With SCAN, we obtain for C1 Hf2 N1 Zr1 (space group No. 160) ((0001) in-plane biaxial strain of -1%) a density of states within about 0.2 eV of the Fermi level of 0.687 states/eV per atom, an energy relative to the unstrained cell of 3.633 meV/atom and a mean in-plane stress, positive in tension of -4.022 GPa.
Calculations on Cd1 Se1 Sn1 Te1 (space group No. 160) with DFT-LDA yield a bulk modulus of 59 GPa.
Calculations on Cu6SnGa (space group Pmm2) with DFT (PBEsol) yield a density of 9.129 g/cm³, a mean distance to the nearest neighbour of 2.566 Å, a lattice constant a of 4.241 Å, a lattice constant b of 5.339 Å, a lattice constant c of 4.577 Å and a mean distance from the Ga site to its 12 nearest neighbours of 2.615 Å.
With DFT (PBE), we obtain for lanthanum lutetium oxide (space group No. 156) (remark: doubtful) a hole mass (harmonic mean over directions) of 2.170 m_e.
With DFT (PBE), we obtain for ordered Hf$_{0.25}$Ti$_{0.75}$N (space group No. 12) a density of states within about 0.2 eV of the Fermi level of 0.421 states/eV per atom.
Calculations on Fe7PtPd6 (space group P4/mmm) with EAM (force field) yield a volume of 13.3 Å³ per atom.
Calculations on TaVO5 (space group Pmn21) (-0.8% biaxial strain in the (010) plane) with PET-OMAD-S+D3(BJ) (machine-learned potential) yield a lowest optical phonon at the zone centre (negative if imaginary) of 15.11 cm⁻¹.
Calculations on a two-dimensional (2D) nanosheet of Mo1 Se1 Te1 (ε$_{biax}$ = +1% in plane) with PET-MAD-S 1.6 (machine-learned potential) (remark: without LO-TO splitting) yield a highest zone-center phonon of 311 cm⁻¹.
With DFT-LDA, we obtain for Ge1 Ta1 (space group No. 166) a volume of 18.6 Å³ per atom.
With PET-OMat-S (machine-learned potential), we obtain for ScIn3B3 (space group R3m) (+3% biaxial strain in the (0001) plane) a volume of 22.2 Å³ per atom.
Calculations on Cl1 Cs3 I3 Rb1 (space group No. 166) with DFT (PBEsol) yield a lattice constant a of 12.35 Å, a lattice constant c of 7.688 Å, a density of 4.420 g/cm³, a mean distance to the nearest neighbour of 3.787 Å, a shortest distance from Cl to its first shell of neighbours of 3.787 Å and a longest distance from Cl to its first shell of neighbours of 3.844 Å.
With WC, we obtain for FeN (space group Fm-3m) (remark: not the ground state) a volume of 7.9 Å³ per atom. As measured, FeN (F-43m) has a volume of 9.99 Å³/atom (diffraction).
With HSE06@PBE, we obtain for ZnAl2S4 (space group Fd-3m) (-0.8% uniaxial strain along [110]) a calculated smallest direct gap of 3.364 eV.
With GFN1-xTB (tight binding), we obtain for fluorite-type cobalt disilicide (space group No. 225) ((001) in-plane biaxial strain of -2%) a lowest optical phonon at the zone centre (negative if imaginary) of 282.0 cm⁻¹.
Calculations on Al3 As3 N4 Sb2 (space group No. 156) with r2SCAN meta-GGA yield a density of states within about 0.4 eV of the Fermi level of 0.360 states/eV per atom.
Calculations on Ruddlesden-Popper barium orthoplumbate (space group No. 139) (at a pressure of 5 GPa) with DFT (PBE) yield a calculated smallest direct gap of 1.768 eV.
Calculations on Al4 As2 P1 Sb1 (space group No. 160) with MACE-MPA-0 (machine-learned potential) (remark: without LO-TO splitting) yield a highest zone-center phonon of 406 cm⁻¹.
With DFT (PBEsol), we obtain for C1 N2 Nb3 (space group No. 164) ((0001) in-plane biaxial strain of -1.2%) a lattice constant a of 3.070 Å, a lattice constant c of 7.760 Å, a density of 8.355 g/cm³, a mean distance to the nearest neighbour of 2.182 Å, a shortest distance from C to its first shell of neighbours of 2.171 Å and a longest distance from C to its first shell of neighbours of 2.171 Å.
Calculations on S1 Sn1 Te1 (space group No. 187) with PBE+D3(BJ) yield a density of states within about 0.2 eV of the Fermi level of 0.425 states/eV per atom.
Calculations on LiYTe2 (space group R3m) with PET-OMat-S (machine-learned potential) (remark: without LO-TO splitting) yield a highest zone-center phonon of 261 cm⁻¹.
With r2SCAN meta-GGA, we obtain for rock-salt cesium bromide (remark: without LO-TO splitting) a highest zone-center phonon of 75 cm⁻¹. Measurements on CsBr (Pm-3m) find a highest zone-centre phonon of 76.39 cm⁻¹ (measured phonon dispersion).
With DFT (PBEsol), we obtain for HfTiCSi (space group Pmn21) (-1.2% biaxial strain in the (001) plane) a volume of 13.2 Å³ per atom.
With DFT-LDA, we obtain for hexagonal NiSe (space group P63/mmc) a density of states within about 0.2 eV of the Fermi level of 0.607 states/eV per atom and a mean Fermi velocity of 4.343 10⁵ m/s.
With BLYP, we obtain for ZrNbSi4 (space group Amm2) (remark: doubtful: it includes the strain energy of another functional's geometry) a formation energy of -0.22 eV per atom.